First-principles data

When Ce7Cu2O16 [Fddd] (ion: O, by: vacancy, directions: 3) is calculated with r2SCAN+U (on a learned potential's structures, which DFT didn't relax again where its forces were small, with any size correction from that potential's own relaxations) (remark: here with no correction for the supercell's size), the 3D percolation barrier for vacancy-mediated O migration is 0.51 eV.
When Ga2S3 [Imm2] is calculated with r2SCAN+rVV10, the bulk modulus K is 19 GPa. When Ga2S3 (Cc) is measured, the bulk modulus is 49 GPa (powder, high-pressure X-ray diffraction data of Lai et al.).
When Al$_6$Sc$_4$CaO$_{16}$ [C2/m] is calculated with r2SCAN, the bulk modulus K is 156 GPa.
When alpha-WSnO$_4$ is calculated with r2SCAN, the average volume per atom is 13.8 Å3/atom. In experiments on it, the volume is 13.65 Å³/atom (diffraction).
We ran band alignment in G0W0 (on r2SCAN's bands) on a (001)-oriented PrNaO$_2$ surface [I4$_1$/amd] (against: Si) (remark: 4f levels left out) and found that its G0W0 ionization potential is 5.46 eV, its electron affinity from one-shot GW is -0.04 eV, its G0W0 conduction band offset at the most stable surface relative to silicon is 4.66 eV, its G0W0 valence band offset E$_v$(Si) − E$_v$(material) for the most stable surface is -0.48 eV and its minimum band offset relative to Si (G0W0) is -0.48 eV.
When SnBe$_2$SiP$_4$ [I$\bar{4}$] is calculated with HSE06, the ΔH$_f$ is -0.36 eV/atom.
We ran r2SCAN on Ti$_3$C$_2$O [P$\bar{3}$m1] and found that its ΔH$_f$ is -1.65 eV/atom.
When Nb$_2$Y$_5$O$_{12}$ [C2/m] is calculated with HSE06, the theoretical band gap E$_g$ is 1.73 eV.
We ran r2SCAN+rVV10 on TiBiNaO$_4$ [P2/c] and found that its average volume per atom is 13.1 Å3/atom.
When the (100) surface of Mg2MoO5 [C2/m] is calculated with r2SCAN, the surface formation energy is 0.52 J/m2.
When a (01$\bar{1}$3)-oriented CdI2-type GeI$_2$ surface is calculated with r2SCAN+rVV10, the surface formation energy is 0.19 J/m2.
We ran HSE06 on AlNaTe$_2$ [I$\bar{4}$2d] and found that its theoretical smallest direct band-gap energy E$_g$,dir is 3.09 eV and its theoretical energy gap including spin-orbit interaction is 2.91 eV.
When W$_3$PoTe$_{12}$O$_{48}$ [P1] is calculated with r2SCANh, the magnetic moment is 0.00 μB/atom.
When Ba2Bi2O5 [P21/c] is calculated with G0W0@r2SCAN, the theoretical electronic energy gap E$_g$ in the G0W0 approximation is 3.21 eV.
We ran HSE06 on CuNiCa$_2$As$_2$ [P$\bar{6}$m2] and found that its maximum on-site magnetic moment is 0.14 μB and its magnetization is 0.02 T.
When LuPrO$_2$I$_2$ [P4mm] is calculated with r2SCAN, the bulk modulus K is 27 GPa.
We ran r2SCAN on Nb$_3$ScPb$_4$O$_{13}$ [R3m] and found that its ΔH$_f$ is -2.46 eV/atom.
We ran r2SCANh on Mg$_8$Nb$_7$O$_{24}$(HCO$_3$) [Pm] and found that its magnetic moment is 0.00 μB/atom.
When Mg3(SO4)2(SeO4) [Pnma] is calculated with r2SCAN, the ΔH$_f$ is -1.93 eV/atom.
When a (40$\bar{1}$)-oriented Bi$_4$Te$_5$S surface [Cm] is calculated with r2SCAN+rVV10, the surface formation energy is 0.33 J/m2.
We ran r2SCAN+rVV10 on Cd3BeTe4 [P-43m] and found that its density is 5.69 g/cm^3, its energy above the convex hull of competing phases is 29 meV/atom and its energy of cohesion is 2.69 eV/atom.
When Dy$_2$Ca$_3$O$_6$ [C2/m] is calculated with r2SCAN, the bulk modulus K is 105 GPa.
We ran r2SCAN on Mo$_3$Hf$_2$N$_6$ [P6$_3$/mcm] and found that its density is 9.88 g/cm^3, its energy above the convex hull of competing phases is 67 meV/atom, its energy of cohesion is 6.36 eV/atom and its N(E$_F$) is 0.43 per eV per atom.
We ran r2SCAN on a (10$\bar{1}$1)-oriented hexagonal WSi$_2$ surface [P6$_2$22] (remark: may be polar) and found that its surface formation energy is 2.02 J/m2.